Simulation summary

According to PBE+D3(BJ), Mo2Se3Te5W2 (space group Pm, monoclinic) has an E_f of -0.28 eV/atom.
At the PBEsol level, δ-V2O5 (space group C2/c) (remark: doubtful: it includes the strain energy of another functional's geometry) shows an E_f of -2.31 eV/atom. Experiment gives V2O5 (Pmmn) a formation enthalpy of -1551 kJ/mol (powder, 298 K, standard enthalpy quoted from the CRC Handbook).
According to LAK, LuTiO2S (space group P4/mmm) (remark: doubtful: it includes the strain energy of another functional's geometry) has an E_f of -2.50 eV/atom.
At the PET-OMAD-S (machine-learned potential) level, ClK10N3 (space group P-6m2, hexagonal) shows an E_f of 0.16 eV/atom.
According to revPBE+D3(BJ), Sn2CGe (space group Cm) (remark: doubtful: it includes the strain energy of another functional's geometry) has an E_f of 0.51 eV/atom.
According to PBE, CMoSiTa (space group R3m, rhombohedral) has an E_f of -0.24 eV/atom.
At the SevenNet-0 (machine-learned potential) level, In3PSb2 (space group I4/mmm) shows an E_f of 0.02 eV/atom.
At the optB88-vdW level, MgO3Si (space group C2/m, monoclinic) (remark: doubtful: it includes the strain energy of another functional's geometry) shows an E_f of -3.07 eV/atom. Measurements on MgO3Si (enstatite, Pbca) find a formation enthalpy of -1548.9 kJ/mol (298 K).
According to PET-OMat-S (machine-learned potential), CoMnNi2 (space group Pmmm, orthorhombic) has an E_f of -0.02 eV/atom.
According to PBE+U, Ba4O12VZr3 (space group P4/mmm, tetragonal) has an E_f of -3.51 eV/atom.
According to PBE, Fe3Mn (space group P4/mmm, tetragonal) has an E_f of 0.07 eV/atom.
At the PET-OMat-S (machine-learned potential) level, CrMnB4 (space group Pmmm) (remark: not the ground state) shows an E_f of -0.31 eV/atom.
At the PBEsol level, AlLuO3 (space group P-3m1, trigonal) shows an E_f of -3.09 eV/atom.
According to PET-OMat-S (machine-learned potential), AsGaInN (space group P3m1, trigonal) has an E_f of 0.18 eV/atom.
According to MACE-MPA-0 (machine-learned potential), SSe2TeZn4 (space group Pmm2, orthorhombic) has an E_f of -0.66 eV/atom.
At the PBEsol level, Al2NP (space group R3m) shows an E_f of -0.67 eV/atom.